When antifluorite Mg2Sn (using the r²SCAN-relaxed structure) is calculated with G0W0 from r²SCAN, the theoretical band-gap energy is 0.45 eV. In the lab, Mg2Sn (Fm-3m) shows a band gap of 0.33 eV (antifluorite, 0 K).
We ran HSE06 on L12 LaPd3 [Pm-3m] and found that its atomic volume is 18.5 Å³/atom. Measurements on LaPd3 (Pm-3m) find a volume of 18.98 Å³/atom (diffraction).
When Ba3ThSe7 [Imm2] (on the r2SCAN+rVV10 structure) is calculated with CAM-B3LYP, the theoretical band-gap energy is 4.53 eV.
We ran HSE06+D3 on MnP-type PtGe and found that its formation energy per atom is -0.61 eV atom⁻¹. Measurements on PtGe (Pnma) find a formation enthalpy of -91 kJ/mol, or -0.47 eV per atom (by direct synthesis calorimetry).
When cubic Laves phase PrPt2 is calculated with PBE0, the unit cell dimension a is 7.772 Å. As measured, PrPt2 (Fd-3m) has a = 7.711 Å (MgCu2 type).
We ran LDA on perovskite KNiF3 [Pm-3m, No. 221] and found that its spin moment at the Ni site is 1.37 Bohr magnetons. Measurements on it find an ordered moment of 2.2 μB (perovskite, for Ni).
We ran B3LYP on MgGa2S4 [C2/c] and found that its total (electronic + ionic) dielectric constant is 9.7.
We ran BLYP on EuF2 [Fm-3m] and found that its elastic tensor component C33 is 108 GPa, its elastic tensor component C44 is 25.7 GPa and its elastic tensor component C66 is 25.7 GPa. In experiments on it, the C44 is 29.91 GPa (single crystal).
When Tl [P63/mmc] is calculated with HSEsol, the shear modulus of a randomly oriented polycrystal is 7.61 GPa, the isotropic Young's modulus is 21.4 GPa, the aggregate Poisson's ratio is 0.407, the elastic tensor component C11 is 43.3 GPa, the elastic tensor component C12 is 34.7 GPa and the elastic tensor component C13 is 32.0 GPa. In experiments on it, the shear modulus is 2.7 GPa, the Young's modulus is 7.9 GPa, the Poisson's ratio is 0.45 (polycrystal, 295 K), the C11 is 41.9 GPa (hexagonal, single crystal, 298 K), the C12 is 35.4 GPa (alpha, hcp, single crystal, 295 K, adiabatic) and the C13 is 29.9 GPa (α-Tl, hcp).
We ran optB88-vdW on half-Heusler MnPtSn [F-43m, No. 216] and found that its unit cell dimension a is 6.208 Å. When it is measured, a = 6.264 Å (polycrystal).
When triclinic K2Au2SnS4 [P-1, No. 2] is calculated with r²SCAN+D4, the atomic volume is 26.8 Å³/atom. As measured, K2Au2SnS4 (P-1) has a volume of 26.85 Å³/atom (diffraction).
We ran B3LYP on SrGa2O4 [P21/c] and found that its atomic volume is 14.9 Å³/atom. In experiments on it, the volume is 14.42 Å³/atom (diffraction).
When orthorhombic SiSe2 is calculated with PBE0, the atomic volume is 35.7 Å³/atom. When it is measured, the volume is 28.28 Å³/atom (diffraction).
We ran PBE0 on tetragonal VMoO5 [P4/n, No. 85] (remark: in its own antiferromagnetic order) and found that its net magnetization is 0.00 μB/atom.
When TlGaTe2 [I4/mcm] is calculated with PBE+D3, the longitudinal acoustic velocity (vL) is 2.62 km s⁻¹, the transverse speed of sound is 1.51 km s⁻¹ and the ΘD is 160 K. In experiments on it, the Debye temperature is 155 K (TlSe type).
We ran BLYP on layered Cs3Sb2I9 and found that its formation energy per atom is -0.93 eV atom⁻¹.